BaAg$_2$SnS$_4$ (space group #23) was studied in r²SCAN, where its cell volume per atom equals 25.4 Å³/atom. In experiments on it, the volume is 24.78 Å³/atom (diffraction). Within r²SCAN, TiCu$_2$ (space group #63) is found to have a site magnetic moment (max.) of 0.57 μ_B, a magnetization of 0.00 T, an absolute spin polarisation at the Fermi level of 0.0 % and a magnetic energy difference ΔE = E$_{other}$ − E$_{FM}$ (lowest-energy other order) of -11 meV per magnetic atom. rock-salt AgBr (space group #225) was studied in r²SCAN+rVV10, where its conduction-band density of states effective mass equals 0.22 m₀, its lightest principal electron mass equals 0.22 m₀, its maximum directional electron effective mass equals 0.22 m₀, its CB to CB+1 separation ΔE at the CBM k-point equals 5.00 eV, its density of states effective mass of holes m$_{dh}$ equals 5.19 m₀ and its smallest principal effective mass of holes equals 0.66 m₀. Experiment gives it an electron mass of 0.29 m_e and a hole mass of 0.79 m_e (single crystal, polaron mass; one of two values from band anisotropy, cyclotron resonance). Pd$_2$GaAl (space group #225) was studied in r²SCAN, where its spectral width of the hyperbolic region equals 0.00 eV, its chroma in the L*a*b* color space equals 31, its lightness L* equals 71, its a* (+ red, − green) equals 29, its b* value equals 11 and its smallest principal value of ħω_p equals 8.16 eV. Within derived from perturbation theory for the dielectric response (r²SCAN), LiCl$_3$·2H$_2$O (space group #10) is found to have an in-plane birefringence Δn of 0.391. Within r²SCAN, Li$_3$RhAl$_2$ (space group #164) is found to have a highest Γ-point phonon frequency without LO–TO splitting of 439 cm^-1, a lowest optic-mode frequency ω$_{opt}$,min of 135 cm^-1 and a root-mean-square vibrational frequency of 298 cm^-1. Within r²SCAN, Ta2O3Cl4 (space group Pnma) is found to have an electronic contribution to the dielectric constant from r2SCAN of 3.49. Within r²SCAN, Pd2PbSb (space group P-6m2) is found to have an E$_{form}$ of -0.37 eV atom⁻¹.